According to r²SCAN+U+rVV10, vanadium(II) fluoride in #164 has a bulk modulus of 48 GPa.

At the DFT (r2SCAN) level, La2(SO4)(SeO3)2 in C2/c shows a bulk modulus of 61 GPa.

At the DFT (r2SCAN) level, the Co-Ni-Be compound CoNiBe2 in #123 shows a bulk modulus of 207 GPa.

At the DFT (r2SCAN) level, M'-yttrium tantalate shows a bulk modulus of 157 GPa.

At the DFT (r2SCAN) level, the Cs-Pb-Sn-Bi compound Cs2PbSnBi2 in #19 shows a bulk modulus of 9 GPa.

According to DFT (r2SCAN), the Mg-Pd-Sn compound Mg6Pd3Sn in #15 has a bulk modulus of 70 GPa.

According to DFT (r2SCAN), Ni2Sc8N8H in C2/m has a bulk modulus of 201 GPa.

According to DFT (r2SCAN), the Co-Ni-Ga compound CoNiGa8 in #123 has a bulk modulus of 88 GPa.

At the DFT (r2SCAN) level, niobium copper silicide (NbCuSi) in #62 shows a bulk modulus of 194 GPa.

According to DFT (r2SCAN), indium gallium nitride (InGa10N11) in #44 has a bulk modulus of 190 GPa.

According to r²SCAN+rVV10, cadmium iodide (CdI) in #164 has a bulk modulus of 16 GPa.

According to r²SCAN+rVV10, CdZnInSbTe2 in #31 has a bulk modulus of 46 GPa.

According to r²SCAN+U, NbV3O10 in P4/n has a bulk modulus of 35 GPa.

According to r²SCAN+rVV10, ScSiS3 in #162 has a bulk modulus of 34 GPa.

According to r²SCAN+rVV10, strontium tin antimonide (SrSn2Sb2) in #166 has a bulk modulus of 41 GPa.

At the DFT (r2SCAN) level, rhombohedral gallium fluoride shows a bulk modulus of 43 GPa. Measurements on it find a bulk modulus of 28 GPa (powder, angle-dispersive X-ray diffraction up to 10 GPa).

According to DFT (r2SCAN), the Li-Mg-Ga compound LiMg6Ga3 in #186 has a bulk modulus of 45 GPa.

At the DFT (r2SCAN) level, SrLu2H4O2 in I4/mmm shows a bulk modulus of 80 GPa.

At the DFT-PBEsol level, CdPt3O4 in Pm-3n shows a bulk modulus of 218 GPa.

According to DFT-PBEsol, the Mg-Au-Sn compound Mg6Au3Sn in #123 has a bulk modulus of 57 GPa.

At the DFT (r2SCAN) level, YB2C2 in #127 shows a bulk modulus of 185 GPa. In experiments on YB2C2 (P4/mbm), the bulk modulus is 116 GPa (polycrystal).

According to r²SCAN+rVV10, gold monosulfide in #14 has a bulk modulus of 39 GPa.

At the r²SCAN+U level, SrPbMn2Si2O9 in #29 shows a bulk modulus of 87 GPa.

According to DFT (r2SCAN), the Sc-Pt-Pb compound ScPt2Pb in #194 has a bulk modulus of 139 GPa.